First-principles data

DFT-LDA predicts that Sb2SiZr (No. 38) has a volume of 21.3 Å³ per atom.
DFT (PBEsol) gives InNTi2 MAX phase a volume of 14.0 Å³ per atom.
r2SCAN meta-GGA gives alpha-CaF2 (uniaxial [110] strain of -0.75%) a volume of 13.4 Å³ per atom. In experiments on unstrained CaF2 (Fm-3m), the volume is 13.59 Å³/atom (diffraction).
DFT (PBEsol) predicts that BeMgS4Zn2 (No. 160) has a volume of 18.7 Å³ per atom.
OFR2 gives AgCs3K2Sb2 (No. 166) (ε_biax = -1.5% in the (0001) plane) a volume of 39.0 Å³ per atom.
r2SCAN meta-GGA predicts that Au5Sr (No. 216) has a volume of 20.5 Å³ per atom. As measured, Au5Sr (P6/mmm) has a volume of 21.10 Å³/atom (diffraction).
r2SCAN meta-GGA gives Ag2CoCuN2Pb4 (No. 139) (remark: doubtful: two programs disagree under PBEsol) a volume of 20.2 Å³ per atom.
DFT (PBEsol) gives As2In6P3Sb (No. 115) a volume of 27.7 Å³ per atom.